Computed values

| compound | space group | case | method | remark | result | lab value |
|---|---|---|---|---|---|---|
| pyrite palladium diselenide | - | +1% uniaxial strain along [010] | MACE-MPA-0 (machine-learned potential) | - | cell volume per atom 20 Å³ per atom | unstrained PdSe2 (Pbca): volume 21.20 Å³/atom (diffraction) |
| Fr2CuF5 | P4/mmm | - | MS2 | - | magnetic moment 0.2 μB/atom | - |
| AgTl5 | P4/mmm | - | OFR2 | doubtful: it includes the strain energy of another functional's geometry | E_f 0.1 eV/atom | - |
| Mg2Ge2NSb3 | C2 | - | PET-MAD-S 1.6 (machine-learned potential) | without LO-TO splitting | highest phonon wavenumber at q = 0 (without LO–TO splitting) 541 1/cm | - |
| Cu3FeS4 | I-42m | - | PBEsol | - | cell parameter a 5.139 Å; lattice constant c 10.15 Å; volumetric mass density 4.643 g/cm^3; avg. NN distance rNN 2.185 Å | a = 5.26, c = 10.46 Å (powder X-ray diffraction); Cu3FeS4 (idaite): density 4.2 g/cm³ (specific gravity) |
| Li2HgGeS3Se | P1 | P1 order with 67% unlike pairs | r²SCAN | - | energy relative to the ordered Cm structure 3.832 meV/atom | - |
| BaCaHgP2 | P1 | P1 order with 64% unlike pairs | r²SCAN | - | reciprocal of the direction-averaged inverse hole effective mass 0.329 m₀; energy relative to the ordered Cmc21 structure 73.78 meV/atom | - |
| potassium tribromide | R-3m | - | HSE06 | - | cell volume per atom 48 Å³ per atom | - |
| Ta2Sn3Te10 | P-3m1 | +2% biaxial strain in the (0001) plane | r²SCAN+D3(BJ) | - | lattice strain perpendicular to the (0001) planes -1.548 % | - |
| Ti3Zn | I4/mmm | - | r²SCAN | - | electronic DOS in a window of about ±0.2 eV centered on the Fermi energy 0.962 states/eV per atom; average Fermi velocity 2.177 10⁵ m/s | - |
| SrHgF4 | Cmcm | - | HSE06 | - | volumetric mass density 5.384 g/cm^3; avg. NN distance rNN 2.344 Å; cell parameter a 4.174 Å; b lattice parameter 17.91 Å; lattice constant c 6.008 Å; average distance from the Hg site to its 6 nearest neighbors 2.314 Å | - |
| Cd2SSe | R3m | - | LDA | - | cell volume per atom 21 Å³ per atom | - |
| PdSiTe | Pca21 | +3% biaxial strain in the (100) plane | r²SCAN | - | energy relative to the unstrained structure 20.91 meV/atom; mean biaxial stress (tension positive) 4.948 GPa | - |
| Ca3Ag2In | P4/mmm | - | revTPSS | doubtful: it includes the strain energy of another functional's geometry | E_f -0.3 eV/atom | - |
| Fe2NiB | I-4 | - | r²SCAN | - | cell parameter a 8.541 Å; lattice constant c 4.234 Å; volumetric mass density 7.793 g/cm^3; avg. NN distance rNN 2.129 Å; shortest B nearest-neighbour distance 2.112 Å; longest B–X distance (X = first-shell neighbor) 2.233 Å | - |
| CsRbK2Sr4Bi4 | I4mm | +1.6% biaxial strain in the (001) plane, other dimensions held | LDA | - | calculated lowest direct bandgap 0.525 eV | - |